Computed values

CaMn2P2 (space group No. 139), FM state
functional: SOGGA11
density of states within about 0.4 eV of the Fermi level: 0.856 states/eV per atom
spin polarisation near the Fermi level: -20.00 %
largest spin moment on one atom: 0.913 μB
experiment: CaMn2P2 (P-3m1): ordered moment 4.2 μB (single crystal, for Mn, 6 K, single-crystal neutron diffraction)

GaAlSb2 (space group P-4m2), P-4m2 order with 22% unlike pairs
functional: r2SCAN meta-GGA
volume: 29 Å³/atom